Within r²SCAN, SnPd2Y (space group Fm-3m) (at 7.5 GPa) (remark: without LO-TO splitting) is found to have a highest optical phonon frequency at Γ of 189 cm-1. Within MACE-MPA-0+D3(BJ) (machine-learned potential), HSbS2 (space group C2/m) (+2.4% biaxial strain in the (010) plane) (remark: without LO-TO splitting) is found to have a highest optical phonon frequency at Γ of 2431 cm-1. In3GaN3As (space group P3m1) was studied in r²SCAN (remark: without LO-TO splitting), where its highest optical phonon frequency at Γ equals 604 cm-1. Within PET-OMAD-S (machine-learned potential), InN (remark: without LO-TO splitting) is found to have a highest optical phonon frequency at Γ of 555 cm-1. Experimentally, InN (F-43m) has a highest zone-centre phonon of 457 cm⁻¹ (film, Raman scattering). V5ZrC6 (space group P4/mmm) was studied in PET-MAD-S 1.6 (machine-learned potential) (remark: without LO-TO splitting), where its highest optical phonon frequency at Γ equals 706 cm-1. Ag3AsO4 (space group P-43n) was studied in PBEsol (remark: without LO-TO splitting), where its highest optical phonon frequency at Γ equals 729 cm-1. Within r²SCAN, Ba4As2BrI (space group R-3m) (remark: without LO-TO splitting) is found to have a highest optical phonon frequency at Γ of 165 cm-1. MgCdHg3Se5 (space group R3m) was studied in PET-OMat-S (machine-learned potential) (remark: without LO-TO splitting), where its highest optical phonon frequency at Γ equals 272 cm-1.